DFT results

Within DFT (PBEsol), Zn2ZrO4 (space group Imma) is found to have a calculated electronic band gap of 2.10 eV.
Within DFT (PBEsol), MgCd2S2Se (space group Imm2) (at 3 GPa) is found to have a calculated electronic band gap of 1.49 eV.
PtCoO2 (space group R-3m) (+1.2% biaxial strain in the (0001) plane) was studied in vdW-DF-cx (remark: doubtful: the average over energy may be far from the value at the Fermi level itself, and can even change the other way), where its D(E) averaged from about 0.2 eV below to about 0.2 eV above EF equals 0.183 states/eV per atom.
Li2BiSbSe4 (space group P2/m) was studied in TASK, where its hole effective mass (harmonic mean over directions) equals 0.919 mₑ.
Within r2SCAN meta-GGA, MgGd3O (space group R-3m) is found to have a mean atomic volume of 23.3 Å³ per atom.
Within TM, zincblende beryllium telluride is found to have a mean atomic volume of 22.0 Å³ per atom.
InGa3BSb5 (space group R3m) was studied in rMS-RPBEl, where its D(E) averaged from about 0.2 eV below to about 0.2 eV above EF equals 0.056 states/eV per atom.
Al5P2AsSb2 (space group R3m) was studied in PET-OMAD-S (machine-learned potential), where its E_form equals -0.30 eV/atom.
Within WC, CdInAsS (space group R3m) is found to have an E_form of -0.42 eV/atom.
Mg4Cl3FAt4 (space group I-42m) was studied in PET-MAD-S 1.6+D3(BJ) (machine-learned potential), where its E_form equals -1.58 eV/atom.
Experiment gives Zr2Ga (I4/mcm) a volume of 20.39 Å³/atom (diffraction). Zr2Ga (space group P63/mmc) was studied in DFT (PBEsol), where its mean atomic volume equals 19.3 Å³ per atom.
Within r²SCAN+D3(BJ)-ATM, Sr2SnO2Se2 (space group C2/m) (remark: doubtful: it includes the strain energy of another functional's geometry) is found to have an E_form of -2.14 eV/atom.
Within PET-OMAD-S (machine-learned potential), Mg2YSi2 (space group P4/mmm) (+1.6% biaxial strain in the (001) plane, other dimensions held) (remark: without LO-TO splitting) is found to have a maximum zone-center phonon frequency (no LO-TO splitting) of 470 cm⁻¹.
As measured, WP2 (orthorhombic Cmc2_1, Cmc21) has a Debye temperature of 564 K (single crystal, calorimetric, heat capacity). Within PET-OMAD-S (machine-learned potential), monoclinic tungsten diphosphide is found to have an isotropic shear modulus μ (Hill approximation) of 105.2 GPa, a modulus of elasticity (Hill average) of 266.0 GPa, a Hill-averaged Poisson ratio of 0.264, a longitudinal wave speed cL in a polycrystal of 5.908 km/s, a polycrystalline transverse sound velocity of 3.347 km/s and a θD from the mean sound velocity of 454.6 K.
V2MoAu (space group P4/mmm) was studied in HSE06 hybrid DFT, where its θD from the mean sound velocity equals 311.8 K.
gallium orthoniobate (space group F-43m) (+1.5% uniaxial strain along [110], other dimensions held) was studied in r2SCAN meta-GGA, where its avg. NN distance rNN equals 1.830 angstrom, its smallest first-neighbour distance of niobium equals 1.837 angstrom and its maximum first-shell Nb–neighbour separation r_max equals 1.844 angstrom.